Simulation summary

Calculations on SrBaMgPAs (Cmc2_1, orthorhombic) with DFT-PBEsol yield a calculated bandgap energy of 0.93 eV.
Calculations on PtSi2 (Fm-3m, cubic) (using the NiSi2 cell parameters) with DFT-HSE06 yield a calculated bandgap energy of 0.00 eV.
Calculations on FrTl2NbS4 (I-42m) (+1.6% uniaxial strain along [110]) with r²SCAN+D3(BJ)-ATM yield a calculated bandgap energy of 2.81 eV.
With HSE06+D3(BJ), we obtain for ordered Al0.25Ga0.75OF (P3m1, trigonal) a calculated bandgap energy of 4.81 eV.
Calculations on CaSi2 (P4_332, cubic) with SCAN yield a calculated bandgap energy of 0.00 eV. In experiments on CaSi2 (3-layer polytype, R-3m), the band gap is 0 eV (metallic, no gap).
Calculations on Rh2Cu (I4/mmm) with DFT-HSE06 yield a calculated bandgap energy of 0.00 eV.
Calculations on Be2CdSe2Te (Cmc2_1, orthorhombic) with DFT-HSE06 yield a calculated bandgap energy of 2.49 eV.
Calculations on SrCu2SiTe4 (I222, orthorhombic) with DFT-r2SCAN yield a calculated bandgap energy of 0.00 eV.
With optB88-vdW, we obtain for Rb4OBrI (I4mm) (on the lattice of K4OBrI) a calculated bandgap energy of 0.59 eV.
Calculations on Cr2FeCoAl8 (I4/mmm, tetragonal) with HISS (remark: not the ground state) yield a calculated bandgap energy of 0.00 eV.
Calculations on ordered Mg0.2Cd0.4Zn0.4O (R3m, rhombohedral) (+2% biaxial strain parallel to (10-10)) with AM05 yield a calculated bandgap energy of 0.28 eV.
Calculations on Mg2HgZn2S5 (I-4m2) (at 1.5 GPa) with DFT-HSE06 yield a calculated bandgap energy of 2.65 eV.
With DD-PBE0, we obtain for Mg3Hf2TiIr3Al3 (Imm2, orthorhombic) (+1.5% biaxial strain parallel to (001)) a calculated bandgap energy of 1.23 eV.
With DFT-r2SCAN, we obtain for Ni2In2SnSb (P-4m2) a calculated bandgap energy of 0.00 eV.
With HLE17, we obtain for RaPdBr6 (R-3m) a calculated bandgap energy of 0.21 eV.
With HISS, we obtain for NiAl3 (Pmmm) a calculated bandgap energy of 0.00 eV. Measurements on NiAl3 (Pnma) find a band gap of 0 eV (metallic, no gap).